Computed values

Q: What does r²SCAN give for Li2CuO2 [Immm]?
A: The bulk modulus B0 is 100 GPa.

Task: estimate the r²SCAN result for a (011)-oriented surface of Ti₃N₂ (titanium nitride) [#71].
Answer: surface energy σ 2.39 J m-2

Task: estimate the r²SCAN result for the Nb-Pt-Au compound Nb₆PtAu [#200].
Answer: magnetic moment 0.00 μB/atom

Q: What does r2SCAN+rVV10 give for Zn2ScSbO6 [R3]?
A: The average volume per atom is 11.0 A^3/atom.

Q: What does r²SCAN give for the Ta-Mo-Fe compound Ta₅Mo₄Fe [#166]?
A: The mass density is 13.78 g/cm^3, the energy relative to competing phases is 34 meV atom⁻¹, the E_coh per atom is 6.84 eV per atom and the N(EF) is 0.55 per eV per atom.

Task: estimate the r²SCAN result for BaZrTeO₆ [#163].
Answer: elastic shear modulus 38 GPa and modulus of elasticity 100 GPa

Q: What does HSE06 give for tristrontium aluminate [#155]?
A: The computed minimum vertical gap between the valence and conduction bands is 5.07 eV and the computed band gap with SOC is 5.07 eV.
When Sr3Al2O6 (Pa-3) is measured, the band gap is 6.3 eV.

Q: What does r²SCAN give for Sr₂RhC₂ (strontium rhodium carbide) [#164]?
A: The average volume per atom is 21.0 A^3/atom.

Q: What does r2SCAN+rVV10 give for a (001)-oriented surface of monoclinic hafnium molybdate [#15] (remark: about 1.5 eV more on a face of like energy)?
A: The semi-local DFT electron affinity (EA) is 5.12 eV and the semilocal IP is 8.43 eV.

Q: What does r²SCAN give for a (112̄0)-oriented surface of Tb-Ni-Cu compound TbNi₃Cu₂ [#191] (slab: large)?
A: The ΔE_F* (r2SCAN) is -2.546 eV.

Task: estimate the r²SCAN result for Sr₂TcO₄ (strontium technetium oxide) [#139].
Answer: mass density 5.73 g/cm^3, energy relative to competing phases -19 meV atom⁻¹ and E_coh per atom 5.65 eV per atom

Task: estimate the HSE06 result for AlSiS [#166].
Answer: magnetic moment 0.00 μB/atom

Task: estimate the the study of adsorption in BEEF-vdW (on RPBE's structures) result for the (11-20) surface of SmMgPt [P-62m].
Answer: standard deviation of the nitrogen adsorption energy over the BEEF-vdW ensemble 0.39 eV

Q: What does r2SCAN+rVV10 give for InTe₂ (indium telluride) [#58]?
A: The average volume per atom is 35.9 A^3/atom.

Q: What does r2SCAN+rVV10 give for the Ba-In compound Ba₅In [#12]?
A: The bulk modulus B0 is 10 GPa.

Q: What does r²SCAN give for a (010)-oriented surface of Cu₂CdGeTeSe₃ [#8] (remark: on (010), next to Cd, Cu and Se)?
A: The r2SCAN final-state (FS) energy of H₂ split into neighbouring adsorbates is 0.04 eV.

Q: What does r2SCAN+rVV10 give for LiRhO₂ (lithium rhodium oxide) [#227]?
A: The elastic shear modulus is 54 GPa and the modulus of elasticity is 144 GPa.

Q: What does r2SCAN+rVV10 give for IrSb [P63/mmc]?
A: The mass density is 13.48 g/cm^3, the energy relative to competing phases is 100 meV atom⁻¹, the E_coh per atom is 5.42 eV per atom and the N(EF) is 0.44 per eV per atom.

Task: estimate the r²SCAN result for Ag₂SiS₃ [#36].
Answer: high-frequency dielectric constant ε∞ (r2SCAN) 6.17

Q: What does HSEsol give for Cs₁₂PbHg₁₁Sb₁₂Se₃₆ [#8]?
A: The magnetic moment is 0.00 μB/atom.

Q: What does r²SCAN give for CCTO (calcium copper titanium oxide)?
A: The elastic shear modulus is 123 GPa and the modulus of elasticity is 312 GPa.
Experimentally, it has a Young's modulus of 256 GPa (powder, instrumented indentation).

Q: What does r2SCAN+rVV10 give for a (110)-oriented surface of pyrochlore Y₂Mn₂O₇ (remark: may be polar)?
A: The surface energy σ is 1.80 J m-2.

Q: What does r²SCAN give for Ba3NbAs3O [Pnma] (remark: no self-trapped carrier was found)?
A: The hole self-trapping energy is 0.00 eV.

Task: estimate the r²SCAN result for a (203̄)-oriented surface of Gd₈GaAl₇O₂₄ (gadolinium gallium aluminum oxide) [#2].
Answer: surface energy σ 1.55 J m-2